{"formula": "Rh4Fe", "sg": "R-3m, rhombohedral", "xc": "rMS-RPBEl", "density of states within about 0.2 eV of the Fermi energy [states/eV per atom]": 1.163, "spin polarization P close to the Fermi level [%]": -10.22, "max. atomic spin moment m_s [μB]": 2.857}
{"formula": "Ca3ScAu4", "sg": "P4/mmm, tetragonal", "case": "ε_biax = -3% in the (001) plane", "xc": "GGA-PBEsol", "density of states within about 0.2 eV of the Fermi energy [states/eV per atom]": 0.677, "average in-plane stress (tensile positive) [GPa]": -2.827}
{"formula": "Pb2ZnHgTe4", "sg": "P2/m", "case": "at 4.5 GPa", "xc": "GAM", "density of states within about 0.2 eV of the Fermi energy [states/eV per atom]": 0.255}
{"formula": "SrMgPt4Sn2", "sg": "R-3m, rhombohedral", "xc": "GGA-PBEsol", "density of states within about 0.2 eV of the Fermi energy [states/eV per atom]": 0.354}
{"formula": "Ga3PBi2", "sg": "P4/mmm, tetragonal", "xc": "WC", "density of states within about 0.2 eV of the Fermi energy [states/eV per atom]": 0.449}
{"formula": "ZrTa3C4", "sg": "C2/m, monoclinic", "case": "+0.8% strain applied along the [100] axis", "xc": "vdW-DF-cx", "density of states within about 0.2 eV of the Fermi energy [states/eV per atom]": 0.299}
{"formula": "WAs2", "sg": "C2/m, monoclinic", "case": "ε_biax = +2.4% in the (001) plane", "xc": "GGA-PBEsol", "density of states within about 0.2 eV of the Fermi energy [states/eV per atom]": 0.442, "strain energy [meV/atom]": 16.52, "average in-plane stress (tensile positive) [GPa]": 6.317}
{"formula": "CrMn2Pt", "sg": "Fm-3m, cubic", "xc": "HSE", "density of states within about 0.2 eV of the Fermi energy [states/eV per atom]": 0.606, "spin polarization P close to the Fermi level [%]": -74.78, "max. atomic spin moment m_s [μB]": 4.231}
{"formula": "TiTa2Nb4", "sg": "C2/m, monoclinic", "case": "in the TiTa2W4 lattice", "xc": "r²SCAN", "density of states within about 0.2 eV of the Fermi energy [states/eV per atom]": 1.385}
{"formula": "CoCu3Al6", "sg": "P3m1, trigonal", "case": "under uniaxial strain of -1.5% in the [1-100] direction, other dimensions fixed", "xc": "SG4", "density of states within about 0.2 eV of the Fermi energy [states/eV per atom]": 0.193}
{"formula": "V3Al", "sg": "P63/mmc", "xc": "HSE", "density of states within about 0.2 eV of the Fermi energy [states/eV per atom]": 0.656}
{"formula": "MnWC2", "sg": "P63/mmc", "xc": "MGGAC", "remark": "doubtful: a missing or small moment may come from starting with too little spin, or none", "density of states within about 0.2 eV of the Fermi energy [states/eV per atom]": 0.417}
{"formula": "V4ZnAlC2", "sg": "P-6m2, hexagonal", "xc": "HISS", "density of states within about 0.2 eV of the Fermi energy [states/eV per atom]": 0.471}
{"formula": "CrAs2", "sg": "C2/m, monoclinic", "xc": "OFR2", "density of states within about 0.2 eV of the Fermi energy [states/eV per atom]": 0.438}
{"formula": "Eu2SiN2O2", "sg": "P-3m1, trigonal", "case": "in the Eu2CN2O2 lattice", "xc": "GGA-PBEsol", "density of states within about 0.2 eV of the Fermi energy [states/eV per atom]": 1.450, "spin polarization P close to the Fermi level [%]": 98.15, "max. atomic spin moment m_s [μB]": 5.982}
{"formula": "V4AlB5", "sg": "Amm2, orthorhombic", "case": "at 3 GPa", "xc": "GGA-PBEsol", "density of states within about 0.2 eV of the Fermi energy [states/eV per atom]": 0.462}
{"formula": "ordered Nb0.5Ta0.5", "sg": "Cmmm, orthorhombic", "xc": "MS2", "density of states within about 0.2 eV of the Fermi energy [states/eV per atom]": 1.410, "average electron speed at the Fermi level [10⁵ m/s]": 5.362}
{"formula": "HfMgTi2Sb2", "sg": "I4mm, tetragonal", "case": "in the HfMgTi2Bi2 lattice", "xc": "GGA-PBEsol", "remark": "doubtful: the average over energy may be far from the value at the Fermi level itself, and can even change the other way", "density of states within about 0.2 eV of the Fermi energy [states/eV per atom]": 0.864}
{"formula": "Sc4Sb2SiP", "sg": "P-3m1, trigonal", "xc": "GGA-PBEsol", "density of states within about 0.2 eV of the Fermi energy [states/eV per atom]": 0.364, "arithmetic mean of the Voigt and Reuss shear moduli [GPa]": 36.32, "modulus of elasticity (Hill average) [GPa]": 94.73, "C11 [GPa]": 102.8, "C12 [GPa]": 56.17, "C13 [GPa]": 72.96}
{"formula": "FeRh3Ni3", "sg": "I4mm, tetragonal", "xc": "LDA", "density of states within about 0.2 eV of the Fermi energy [states/eV per atom]": 1.584, "spin polarization P close to the Fermi level [%]": -7.19, "max. atomic spin moment m_s [μB]": 2.241}
{"formula": "UAsTe", "sg": "P4/nmm, tetragonal", "xc": "LDA", "density of states within about 0.2 eV of the Fermi energy [states/eV per atom]": 2.767, "spin polarization P close to the Fermi level [%]": 86.00, "max. atomic spin moment m_s [μB]": 2.080, "lab value": "UAsTe (I4/mmm): ordered moment 1.59 μB (for U, at liquid helium temperature, by neutron diffraction)"}
{"formula": "Ni3Ge4", "sg": "C2/m, monoclinic", "xc": "r²SCAN", "density of states within about 0.2 eV of the Fermi energy [states/eV per atom]": 0.385}
{"formula": "Rh8Ni", "sg": "I4/mmm, tetragonal", "case": "at 4 GPa", "xc": "BEEF-vdW", "density of states within about 0.2 eV of the Fermi energy [states/eV per atom]": 1.596}
{"formula": "GaPbBi2", "sg": "Fm-3m", "xc": "r²SCAN", "remark": "doubtful", "density of states within about 0.2 eV of the Fermi energy [states/eV per atom]": 0.649, "average electron speed at the Fermi level [10⁵ m/s]": 9.569}